First-principles data

CsAcCdTe3 (cesium actinium cadmium telluride) (No. 63), compare: mixture by BEEF-vdW against the same mixture → formation energy from competing phases (BEEF-vdW) -16 meV/atom
Sm2Zn7Sb7 (samarium zinc antimonide) (No. 160) by DFT (r2SCAN) → heat of formation -0.37 eV/atom
ordered Mg0.5Cd0.5S (No. 122) by hybrid DFT (HSE06) → calculated band gap 3.27 eV
Na8Li25F33 (sodium lithium fluoride) (No. 139) by r2SCAN+rVV10 → crystallographic density Dx 2.74 g/cm³, ΔE vs. competing phases 41 meV/atom, atomization energy per atom 4.30 eV/atom
LuScS3 (lutetium scandium sulfide) (No. 62) by DFT (r2SCAN) → heat of formation -2.22 eV/atom
SrFeBe2H8 (strontium iron beryllium hydride) (No. 164) by DFT (r2SCAN) → total magnetic moment per atom 0.00 μB per atom
Tl2PdSnSe4 (I4/mcm) by hybrid DFT (HSE06) → calculated band gap 0.56 eV
Sc2Ti3Te4 (scandium titanium telluride) (No. 12) by DFT (PBEsol) → volume per atom 22.7 Å3/atom
Cs2SnI6 (Fm-3m) by r2SCAN+rVV10 → crystallographic density Dx 4.86 g/cm³, ΔE vs. competing phases -34 meV/atom, atomization energy per atom 2.61 eV/atom
Fe3O5 (iron oxide) (No. 63) by r2SCAN+U → total magnetic moment per atom 0.00 μB per atom
RhVO4 (P21) by DFT (r2SCAN) → crystallographic density Dx 5.96 g/cm³, ΔE vs. competing phases -36 meV/atom, atomization energy per atom 5.43 eV/atom
Ba(OH)Cl·2H2O (No. 129) by hybrid DFT (HSE06) → calculated band gap 6.67 eV
Tl2AlF5·H2O (No. 63) by DFT (r2SCAN) → calculated direct band gap 4.47 eV
CsTlCl3 (cesium thallium trichloride) (No. 225) by DFT (r2SCAN) → K0 20 GPa
TiV3C4 (titanium vanadium carbide) (No. 221) by DFT (r2SCAN) → total magnetic moment per atom 0.00 μB per atom
K2GeF6 (potassium hexafluorogermanate) (No. 225) by hybrid DFT (HSE06) → volume per atom 16.1 Å3/atom [observed: K2GeF6 (P-3m1): volume 14.13 Å³/atom (diffraction)]